Simulation summary

## rocksalt BaO
r2SCAN results
atomic volume: 22 Å³/atom

## P2S3 in C2/m, #12
PBE+D3(BJ) results
atomic volume: 19 Å³/atom

## WGe2 in I4/mmm, #139, (110)-oriented surface, 7.0 Å slab
PBEsol results
surface energy γ: 1.9 J/m²

## ordered In0.4Al0.6As0.8Sb0.2 in Cm, #8, neutral native Sb interstitial, supercell size: 30 atoms
PBE+D4 results
remark: doubtful: the moment doesn't fit the electron count, so bands are partly filled on this k-mesh
net spin magnetisation per cell: 0.557 μ_B
highest spin moment of any atom: 0.352 μ_B

## TaIrTe4, sheet
r2SCAN results
lattice parameter along the a axis: 3.802 Å
cell parameter along the b axis: 12.60 Å
geometric thickness (center to center of the outermost atoms): 3.989 Å

## Bi3SbSeTe5 in Cm, sheet, 1 layer
HSE06 results
remark: doubtful
ionisation energy: 5.5 eV

## VCrTe3 in R-3, #148
PBE results
crystallographic density Dx: 6.422 g/cm^3
mean NN distance: 2.745 Å
lattice parameter along the a axis: 6.852 Å
lattice parameter c: 18.53 Å
average distance between V and its 6 nearest neighbours: 2.767 Å
average distance between Cr and its 6 nearest neighbours: 2.755 Å

## InS in P63/mmc, #194, two-dimensional crystal, 3-layer
PBE+D3(BJ) results
electron effective mass m*: 0.21 m_e

## HfSnSe4, sheet
PBEsol results
remark: doubtful: the cell and its end members may not have kept one structure
mixing energy relative to isostructural SnSe2 and HfSe2 sheets: 54.84 meV/atom

## SnSSe in C2/m, #12, two-dimensional crystal, 2-layer
RPBE+D3 results
calculated Eg: 1.0 eV
experimental value: SnSSe (alloy, P-3m1): band gap = 1.59 eV (nanostructure, diffuse reflectance)

## Al4Ni3Ag in R-3m
r2SCAN results
electronic density of states near the Fermi level (within about 0.4 eV): 0.412 states/eV per atom

## Sc3InN4 in Pm-3m, neutral N vacancy (next to 6 Sc), 32-atom cell
PBE results
remark: doubtful
net spin magnetisation per cell: 0.196 μ_B
highest spin moment of any atom: 0.013 μ_B

## stishovite (SiO2), (100)-oriented surface, 6.3 Å slab
r2SCAN+rVV10 results
electron affinity: 3.8 eV
experimental value: SiO2 (phase not stated): electron affinity = 0.9 eV

## ordered PtGe0.5Si0.5 in P4mm, #99
PBEsol results
formation enthalpy: -0.5 eV per atom

## ordered GaAl0.5In0.5O3 in R3, #146
SCAN results
remark: doubtful: it includes the strain energy of another functional's geometry
formation energy referenced to the R32 phases of GaAlO3 and GaInO3: 5.055 meV/atom

## beta-tin Si, (001)-oriented surface, 9.8 Å slab
SCC-DFTB (tight binding) results
electronic density of states near the Fermi level (within about 0.2 eV): 0.435 states/eV per atom

## Si2GeO6 in C2, #5
rigid-ion Morse (force field) results
formation energy referenced to the P3221 phases of GeO2 and SiO2: 7.774 meV/atom

## ReSSe in P-3m1, #164, two-dimensional crystal, 3-layer
PBE+D3(BJ) results
electronic density of states near the Fermi level (within about 0.2 eV): 0.667 states/eV per atom

## Hf4C3N in Pm-3m, #221, neutral missing C atom, 32 atoms per supercell, pure elements as reference
PBEsol results
remark: doubtful: it includes the strain energy of another functional's geometry
formation energy E_f: 1.5 eV

## TaW in Cmme, #67, (110)-oriented surface, 6.6 Å slab
PBEsol results
calculated Eg: 0.0 eV

## zincblende CdS in F-43m, #216, (110)-oriented surface, 10.4 Å slab
PW91 results
remark: doubtful: it includes the strain energy of another functional's geometry
surface energy γ: 0.4 J/m²

## CoNi2Al2 in Imm2, #44, (010)-oriented surface, 5.3 Å slab
SevenNet-0 (machine-learned potential) results
surface energy γ: 2.0 J/m²

## GeSi2N4 in P21/m, (010) surface, 7.4 Å film
PBEsol results
mean NN distance: 1.708 Å
film thickness t from the outermost nuclear positions: 6.518 Å
closest atom–atom distance: 1.610 Å

## TiRuSi in Pnma
PBE results
atomic volume: 15 Å³/atom
experimental value: TiRuSi (Ima2): volume = 14.16 Å³/atom (diffraction)

## TiMoAl6 in C2/m, #12, (010)-oriented surface, 3.8 Å slab
EAM (force field) results
surface energy γ: 1.1 J/m²

## ordered Cd0.5Zn0.5S0.5Se0.5 in P3m1, #156, neutral H interstitial, 36 atoms per supercell, pure elements as reference
LDA results
remark: doubtful: it includes the strain energy of another functional's geometry
formation energy E_f: 1.3 eV

## GaSb-I, Zn at the Ga position, site fraction 1/16
r2SCAN+rVV10 results
remark: doubtful: it includes the strain energy of another functional's geometry
substitution energy: 0.3 eV

## NbSiAs in P4/nmm, #129, (100)-oriented surface, 8.8 Å slab
PBE results
electronic density of states near the Fermi level (within about 0.2 eV): 0.507 states/eV per atom

## CaPbTe2 in R-3m, #166, (11-20)-oriented surface, 9.0 Å slab
RPBE results
ionisation energy: 4.6 eV

## ordered Zr0.5Ti0.5NI in Pmm2, #25, two-dimensional crystal, 1-layer
PBE results
remark: doubtful
ionisation energy: 5.5 eV

## MgAg2La in Fm-3m, #225, (110)-oriented surface, 10.1 Å slab
PBEsol results
work function: 2.8 eV

## 2H-WSSe, two-dimensional crystal, 1-layer
r2SCAN results
calculated min. direct gap: 1.848 eV
experimental value: WSSe (alloy, P63/mmc): optical gap = 1.77 eV (1 layer, micro-photoluminescence peak)